Simulation summary

compound & symmetry & case & method & remark & longitudinal sound speed in the polycrystalline material [km s⁻¹] & polycrystalline transverse sound velocity [km s⁻¹] & Debye temperature from elastic wave velocities [K] & expt. \\
\hline
InGaAlSb$_{3}$ & P3m1 & - & PBEsol & doubtful: the k-mesh, or the interpolation on it, may be too coarse & 3.908 & 2.103 & 223.0 & - \\
Ru3Pt & Pm-3m & - & MACE-MPA-0 (machine-learned potential) & - & 6.278 & 3.600 & 491.5 & - \\
Pt & Fm-3m & - & EAM (force field) & - & 4.110 & 1.699 & 231.8 & longitudinal speed of sound = 4.08 km/s (ultrasonic), transverse speed of sound = 1.72 km/s, Debye temperature = 225 K (average value) \\
YHfFe$_{4}$ & F$\bar{4}$3m & - & PET-OMat-S (machine-learned potential) & - & 4.181 & 2.387 & 321.4 & - \\
In$_{2}$GaAl$_{3}$N$_{6}$ & P31c & - & PET-MAD-S 1.6+D3(BJ) (machine-learned potential) & - & 7.685 & 4.225 & 611.0 & - \\
cubic strontium stannate & - & - & rigid-ion Morse (force field) & - & 6.671 & 3.850 & 534.9 & - \\
cubic perovskite potassium niobate & - & - & MACE-MPA-0 (machine-learned potential) & - & 8.107 & 4.757 & 661.7 & - \\
antiperovskite rubidium auride oxide & Pm$\bar{3}$m & - & SevenNet-0 (machine-learned potential) & - & 2.745 & 1.520 & 153.8 & - \\
GeSi & Fm$\bar{3}$m & - & GFN1-xTB (tight binding) & - & 6.025 & 3.044 & 384.9 & - \\
Sr3NBi & Pm-3m & - & PBE+D3(BJ) & - & 4.145 & 2.625 & 281.4 & - \\
rock-salt scandium nitride & Fm$\bar{3}$m & - & PBE & - & 9.772 & 6.042 & 878.2 & Debye temperature = 721 K \\
Ti4PdPt3Sn4 & P-43m & - & PET-MAD-S 1.6 (machine-learned potential) & - & 4.661 & 2.421 & 298.5 & - \\
rock-salt tin monosulfide & - & - & optB88-vdW & - & 4.385 & 2.517 & 281.1 & SnS (Pnma): longitudinal speed of sound = 3715 m/s (ultrasonic pulse echo), transverse speed of sound = 1701 m/s (ultrasonic pulse echo); SnS (orthorhombic layer, Pnma): Debye temperature = 300 K (calorimetric, three-dimensional Debye fit over narrow temperature range) \\
cubic titanium carbide & - & - & PET-MAD-S 1.6 (machine-learned potential) & - & 9.994 & 6.053 & 916.9 & longitudinal speed of sound = 10.03 km/s (298 K), transverse speed of sound = 6.1 km/s (ceramic, 96% dense, pulse-echo ultrasonic), Debye temperature = 845 K (calorimetric) \\
rock-salt germanium selenide & Fm$\bar{3}$m & - & PBE & - & 4.636 & 2.867 & 331.5 & - \\
AlGa$_{3}$N$_{4}$ & Pm$\bar{3}$m & - & SevenNet-0 (machine-learned potential) & - & 8.158 & 4.071 & 644.6 & - \\
Ba2OsGaO6 & Fm-3m & - & MACE-MPA-0 (machine-learned potential) & not the ground state & 5.276 & 2.849 & 398.9 & - \\
ScSi$_{3}$ & Pm$\bar{3}$m & same cell size and shape as ScGa$_{3}$ & LDA & - & 6.011 & 3.283 & 431.6 & - \\
Ga2AlPAs2 & Imm2 & - & PBE & - & 5.452 & 3.196 & 372.7 & - \\
B2 rhodium aluminide & Pm$\bar{3}$m & - & MACE-MPA-0 (machine-learned potential) & - & 6.548 & 3.606 & 502.4 & - \\
ScAuGe & F$\bar{4}$3m & - & PET-MAD-S 1.6 (machine-learned potential) & - & 4.197 & 2.111 & 258.4 & - \\
CaSrSn$_{2}$O$_{6}$ & Fm$\bar{3}$m & - & MACE-MPA-0 (machine-learned potential) & - & 6.793 & 3.887 & 537.8 & - \\
Rb$_{2}$VNbO$_{6}$ & Fm$\bar{3}$m & - & PET-OMAD-S (machine-learned potential) & - & 7.683 & 4.549 & 652.9 & - \\
cubic PZO & - & - & MACE-MPA-0 (machine-learned potential) & - & 5.786 & 3.088 & 417.4 & - \\
LiPt$_{7}$ & Fm$\bar{3}$m & - & GFN1-xTB (tight binding) & - & 3.394 & 1.167 & 158.0 & - \\
CsCl-type SiRu & Pm-3m & - & MACE-MPA-0 (machine-learned potential) & - & 7.414 & 3.744 & 536.9 & - \\
copper & - & - & GFN1-xTB (tight binding) & - & 3.576 & 1.552 & 216.8 & longitudinal speed of sound = 4.76 km/s (293 K, ultrasonic), transverse speed of sound = 2.26 km/s (293 K, isotropic solid), Debye temperature = 330 K (single crystal, from elastic constants, from literature single-crystal elastic constants) \\
TaMnCoAl & F-43m & - & SevenNet-0 (machine-learned potential) & - & 5.183 & 2.340 & 331.2 & - \\
ScTaFe$_{2}$ & Fm$\bar{3}$m & - & r2SCAN & - & 5.798 & 3.248 & 444.1 & - \\
CoSi & P213 & on the lattice of RhSi & PBEsol & - & 4.281 & 3.126 & 429.8 & unstrained CoSi (P213): Debye temperature = 510 K (calorimetric) \\
K2PbCuBr6 & Fm-3m & - & PET-OMat-S (machine-learned potential) & - & 2.820 & 1.173 & 122.5 & - \\
yttrium palladium bismuthide & F$\bar{4}$3m & same cell size and shape as YNiBi & MACE-MPA-0 (machine-learned potential) & - & 4.593 & 2.178 & 256.8 & - \\